C2HN7O6 (P21/c): theory against experiment

### Volume
| source | value | notes |
|---|---|---|
| measured | 11.85 Å³/atom | 100 K, diffraction |
| r²SCAN+rVV10 | 11.37 Å³/atom | calculated |